crystal & symmetry & system & method & V/N [Å^3/atom] & measured \\
\hline
NbS3SeW & No. 160 & - & GFN1-xTB (tight binding) & 16.8 & - \\
pyrite-type N2Pt & - & - & hybrid DFT (HSE06) & 9.1 & - \\
GePb3S2Se2 & No. 65 & - & DFT (PBEsol) & 25.4 & - \\
NbRhV4 & No. 216 & -3% uniaxial strain along [001] & PET-MAD-S 1.6 (machine-learned potential) & 14.0 & - \\
AlB2-type B2Zr & No. 191 & -3% uniaxial strain along [1-100] & DFT (PBEsol) & 9.9 & unstrained B2Zr (P6/mmm): volume = 10.18 Å³/atom (diffraction) \\
In6S7 & No. 11 & +1.6% uniaxial strain along [010] & DFT (r2SCAN) & 23.6 & unstrained In6S7 (P21/m): volume = 22.86 Å³/atom (diffraction) \\
Al2Ba2O5 & No. 123 & at 20 GPa & SCAN & 11.9 & - \\
CrAl2Mo2C5 & R3m & - & SevenNet-0 (machine-learned potential) & 10.0 & - \\
SiTi & No. 65 & - & PET-OMat-S (machine-learned potential) & 14.6 & - \\
Ba4ISbTe2 & No. 139 & - & DFT-LDA & 41.0 & - \\
Hg2MgTe6Zn3 & No. 5 & +0.8% biaxial strain in the (001) plane & PET-OMAD-S (machine-learned potential) & 31.1 & - \\
OsRuZr8 & No. 2 & -0.8% uniaxial strain along [001] & PET-OMat-S (machine-learned potential) & 20.8 & - \\